1. CuAg (Pmma, #51): EAM (force field) VRH shear modulus G 28.54 GPa, polycrystalline Young's modulus (Hill) 79.02 GPa, Poisson's ratio (Voigt–Reuss–Hill average) 0.385, aggregate compressional wave velocity VP 3.992 km/s, transverse elastic wave velocity in the polycrystal 1.729 km/s, Debye temperature from elastic wave velocities 236.2 K
2. Co₂AgCuAl₆ (P3m1, #156): rMS-RPBEl computed bandgap 0.00 eV
3. Cu4SiGeTe6 (Cm), -0.8% biaxial strain in the (100) plane: DFT-PBEsol electronic density of states near the Fermi level (within about 0.4 eV) 0.223 states/eV per atom, energy relative to the unstrained structure 1.138 meV atom⁻¹, mean in-plane stress (negative in compression) -0.924 GPa
4. MgIrRuFeC (Pmmm): MACE-MPA-0 (machine-learned potential) (remark: not the ground state) atomic volume 12.7 Å³/atom
5. CuTePSe (R3m, #160): DFT-PBEsol atomic volume 23.6 Å³/atom
6. Fe₃Si₄ (C2/m, #12), ferromagnetic (010) sheets with alternating magnetization: DFT-PBEsol magnetization M 0.00 μB per atom
7. Cu₃S₂Se (R3m, #160): DFT-r2SCAN computed bandgap 0.00 eV
8. TaNbPt (Fmmm, #69): DFT-PBEsol incompressibility 241 GPa
9. Ag₂HgSnSTe₃ (Cm, #8), (010) in-plane biaxial strain of +1.6%, no out-of-plane cell relaxation: DFT-r2SCAN (remark: doubtful: the gap is so narrow that the bands may be crossed or inverted) computed minimum vertical band gap 0.091 eV
10. LaCuO3 (R-3c): DFT-PBEsol optical reflectance for 589 nm light 42.54 %, index of refraction at 589 nm 1.407, 589 nm extinction coefficient 2.000, index of refraction at 193 nm 2.007, 193 nm extinction coefficient 0.721
11. KBaSb (F-43m, #216): DFT-PBEsol atomic volume 44.8 Å³/atom
12. CrPt₉Ag₂ (P4/mmm, #123): MACE-MPA-0 (machine-learned potential) formation energy per atom -0.06 eV/atom
13. Fe₅NiSi₂ (P-4m2, #115): DFT-r2SCAN formation energy per atom -0.28 eV/atom
14. Ca₃YPt₄ (I4/mmm, #139), -0.75% [001] uniaxial strain: optB88-vdW electronic density of states near the Fermi level (within about 0.2 eV) 0.308 states/eV per atom
15. Mn₃AuN (P-4m2, #115): SCAN electronic density of states near the Fermi level (within about 0.4 eV) 0.413 states/eV per atom, largest on-site spin moment 3.772 μB
16. CuSiP₂ (I-42d, #122): DFT-HSE06 electronic density of states near the Fermi level (within about 0.2 eV) 0.448 states/eV per atom
17. Co₂Mo₂Si₃Ge (P4mm, #99): BEEF-vdW computed bandgap 0.00 eV
18. La₂Ir₄GaSn₃ (P-4m2, #115): DFT-HSE06 computed bandgap 0.00 eV
19. Sc2TaNbO8 (Pnc2), +1.2% biaxial strain in the (001) plane: DFT-PBEsol harmonic mean of the directional hole effective masses 2.000 m_0, energy relative to the unstrained structure 3.273 meV atom⁻¹, mean in-plane stress (negative in compression) 4.070 GPa
20. Cr₃AlN₂ (P6₃/mmc, #194): r²SCAN+rVV10 atomic volume 10.7 Å³/atom
21. FeRh₂Ge (I4/mmm, #139), parallel spin alignment: PBEsol+SOC magnetization M 0.92 μB per atom [experiment: FeRh2Ge (phase not stated): saturation moment per atom 0.547 μB (77 K, in 3 kOe)]
22. In₄AlP₃As₂ (Imm2, #44): PET-OMAD-S (machine-learned potential) atomic volume 25.3 Å³/atom
23. Li₂WF₆ (P312, #149): DFT (LDA) computed bandgap 0.00 eV
24. InCo₂AsP (Fmm2, #42): AM05 electronic density of states near the Fermi level (within about 0.2 eV) 0.661 states/eV per atom
25. Sr5Bi2OS (P4/mmm): DFT-PBEsol incompressibility 42 GPa
26. Hf₃Si (I-4, #82): DFT-HSE06 electronic density of states near the Fermi level (within about 0.4 eV) 0.629 states/eV per atom
27. Hf₂CoIr₂NiAl₂ (P-4m2, #115): PET-OMat-S (machine-learned potential) (remark: without LO-TO splitting) highest Γ-point phonon frequency 301 cm⁻¹
28. K₄CdAs₂ (R-3m, #166): vdW-DF3-opt2 atomic volume 37.2 Å³/atom [experiment: volume 38.42 Å³/atom (diffraction)]
29. Nb4GaS8 (F-43m), at 8 GPa: MACE-MPA-0 (machine-learned potential) atomic volume 18.2 Å³/atom [experiment: Nb4GaS8 (F-43m) at ambient pressure: volume 19.14 Å³/atom (293 K, diffraction)]
30. LaLuTa₂N₄O₂ (Fmm2, #42): DFT-r2SCAN lowest photon energy hν with α ≥ 10 μm⁻¹ 2.055 eV, optical reflectance for 589 nm light 32.58 %, index of refraction at 589 nm 3.579, 589 nm extinction coefficient 0.517, index of refraction at 193 nm 2.202, 193 nm extinction coefficient 1.280
31. BaSrLiRuO₆ (F-43m, #216): OFR2 electronic density of states near the Fermi level (within about 0.2 eV) 0.554 states/eV per atom
32. C₆H₁₂N₃OP (R3m, #160): r²SCAN+D3(BJ) average electron effective mass 1.04 m_0